half-Heusler SnAuMg (F-43m) / r2SCAN / r2SCAN square-wire resistivity ρ (w = 8 nm, T = 300 K) 19.9 micro-ohm cm
Zr<sub>2</sub>Ba<sub>2</sub>RbN<sub>4</sub>F (I4/mmm) / r2SCAN / shear modulus 28 GPa / E 75 GPa
SbSe<sub>2</sub> (P-3m1), reaction: release_Se / the RPA on a reaction (on r²SCAN's orbitals, with some energies from r²SCAN+rVV10) (remark: from its rivals) / energy cost of releasing solid selenium (RPA) -0.21 eV per Se atom
Mo<sub>2</sub>Zr<sub>2</sub>Hf<sub>4</sub>ON (I4/mmm) / r2SCAN / calculated band gap 0.00 eV
TaAg<sub>3</sub>Se<sub>2</sub>S<sub>2</sub> (Pmn2<sub>1</sub>) / r²SCAN+rVV10 / density 6.16 g/cm3 / formation energy with respect to competing phases 72 meV atom⁻¹ / cohesive energy 4.11 eV atom⁻¹
NiMgO<sub>3</sub> (R-3) / r²SCAN+U+rVV10 / shear modulus 103 GPa / E 263 GPa
HfSc<sub>3</sub>Si<sub>4</sub>O<sub>13</sub>N (P2/m) / r2SCAN / density 4.21 g/cm3 / cohesive energy 6.85 eV atom⁻¹
Ta<sub>3</sub>S<sub>2</sub> (Aem2) / r2SCAN / volume 18.3 Å³/atom; vs lab value: volume 18.05 Å³/atom (diffraction)